DFT results

L10 PtZn [P4/mmm] (-1.2% (001) biaxial strain) was studied in DFT (PBE) (remark: without LO-TO splitting), where its highest phonon wavenumber at q = 0 (without LO–TO splitting) equals 193 cm-1. Within WC, LuYAl2O6 [P4/mmm] (under an applied pressure of 4 GPa) is found to have an orientationally averaged effective hole mass (harmonic average) of 0.727 m_0. CrMoN2 [P-6m2] was studied in DFT (PBEsol) (remark: not the ground state), where its D_calc equals 8.162 g cm⁻³, its average nearest-neighbor distance equals 2.069 angstrom, its cell parameter a equals 2.820 angstrom, its lattice parameter c equals 5.198 angstrom and its average distance from the Cr site to its 6 nearest neighbors equals 2.054 angstrom. GaInO3 [R3c] (+1.5% (0001) biaxial strain) was studied in CHGNet 0.3.0+D3(BJ) (machine-learned potential), where its elastic strain energy equals 4.944 meV atom⁻¹ and its mean in-plane stress (negative in compression) equals 4.599 GPa. ordered Zr0.25Ti1.75N [Amm2] (uniaxial strain ∥ [001]: -3%, transverse dimensions constant) was studied in PET-MAD-S 1.6 (machine-learned potential) (remark: without LO-TO splitting), where its highest phonon wavenumber at q = 0 (without LO–TO splitting) equals 711 cm-1. ordered Hf0.5Ti0.5B [Pmc21] was studied in DFT (PBEsol), where its atomic volume equals 12 A^3/atom. In the lab, Ni (Fm-3m) shows a C12 of 150 GPa (10 MHz pulse-echo), a C44 of 125 GPa (cubic, single crystal, 298 K), an ordered moment of 0.6 μB (for Ni, reduced to saturation at 0 K), a transverse speed of sound of 2929 m/s (293 K, unmagnetised, soft) and a Debye temperature of 440 K (calorimetric, low-temperature limit). nickel was studied in DFT (PBE), where its single-crystal elastic constant C12 equals 158.7 GPa, its single-crystal elastic constant C44 equals 129.8 GPa, its largest single-site spin moment (m_max) equals 0.627 μ_B, its S-wave velocity of the polycrystalline material equals 3.235 km/s and its θ_D from the mean sound velocity equals 485.3 K. A two-dimensional structure of MoVS4 (uniaxial strain ε_yy = +1%, y in-plane and ⊥ shortest lattice vector) was studied in WC, where its density of states within about 0.2 eV of the Fermi energy equals 0.522 states/eV per atom. As measured, unstrained ZnS (8-layer polytype, P63mc) has a volume of 19.71 Å³/atom (diffraction). Within DFT-LDA, 8H-ZnS [P63mc] (-2% biaxial strain in the (0001) plane) is found to have an atomic volume of 18 A^3/atom. Within DFT (PBE), YScN2 [P4/mmm] (-4.5% uniaxial strain along [100]) is found to have a lowest zone-center optical phonon frequency (negative if imaginary) of -182.9 cm-1. Within r2SCAN+D3(BJ), ordered Mg0.5Hg0.5Te [Fd-3m] is found to have a density of states within about 0.4 eV of the Fermi energy of 0.409 states/eV per atom. A two-dimensional structure of mercury(II) bromide was studied in DFT (PBE) (remark: without LO-TO splitting), where its highest phonon wavenumber at q = 0 (without LO–TO splitting) equals 156 cm-1. In experiments on MgSiO3 (enstatite, Pbca), the band gap is 8.8 eV (300 K, normal-incidence specular reflectance). Within PW91, ilmenite-type magnesium metasilicate is found to have a calculated E_g (direct) of 5.809 eV. Within PET-OMAD-S (machine-learned potential), Ti2MoRu3 [P4/mmm] is found to have a lowest zone-center optical phonon frequency (negative if imaginary) of 109.7 cm-1. ZrCrN2 [P4/mmm] was studied in DFT (PBE), where its atomic volume equals 11 A^3/atom. Cs2ZnS2 [Ibam] was studied in PET-OMat-S (machine-learned potential), where its shear modulus (VRH average) equals 8.98 GPa, its Young's modulus (Voigt–Reuss–Hill average) equals 23.10 GPa, its Poisson's ratio (Hill) equals 0.286, its longitudinal wave speed c_L in a polycrystal equals 2.762 km/s, its S-wave velocity of the polycrystalline material equals 1.512 km/s and its θ_D from the mean sound velocity equals 155.8 K. dhcp Al [P63/mmc] (at 6 GPa) was studied in r2SCAN meta-GGA, where its density of states within about 0.2 eV of the Fermi energy equals 0.346 states/eV per atom and its Fermi-surface average of v_F equals 13.65 10⁵ m/s. A two-dimensional structure of vanadium ditelluride (uniaxial strain ε_yy = +0.75%, y in-plane and ⊥ shortest lattice vector) was studied in DFT (PBE), where its largest single-site spin moment (m_max) equals 0.991 μ_B, its elastic strain energy equals 0.233 meV atom⁻¹ and its uniaxial membrane stress (negative in compression) equals 0.299 N/m. Within PBEsol+SOC, a sheet of ZrSSe (on the lattice of SnSSe) is found to have a CBM depth below vacuum of 5.3 eV. ScSbGe2Te2 [P4mm] (-1% (001) biaxial strain) was studied in PET-MAD-S 1.6 (machine-learned potential), where its elastic strain energy equals 1.123 meV atom⁻¹ and its mean in-plane stress (negative in compression) equals -0.739 GPa. Within mBJ, LuBiAl2O6 [R3] ((0001) biaxial strain, ε_∥ = +2.4%, ε_⊥ = 0) is found to have a m_e* of 0.52 m_0. Within SevenNet-0 (machine-learned potential), WSiC2 [Cm] is found to have a lowest zone-center optical phonon frequency (negative if imaginary) of 73.53 cm-1. Within DFT (PBE), Al4C2Ge [R3m] (at 3 GPa) is found to have a D_calc of 3.407 g cm⁻³, an average nearest-neighbor distance of 2.118 angstrom and a volume strain ε_V of -3.038 %. Within DFT (PBE), MgHfSi2O7 [C2] is found to have an atomic volume of 12 A^3/atom.